First-principles data

At the PBEsol level, BN (F-43m) (at 8 GPa) (remark: without LO-TO splitting) shows an ω_max(Γ) of 1075 cm-1. Experimentally, BN (F-43m) at ambient pressure has a highest zone-centre phonon of 1054 cm⁻¹.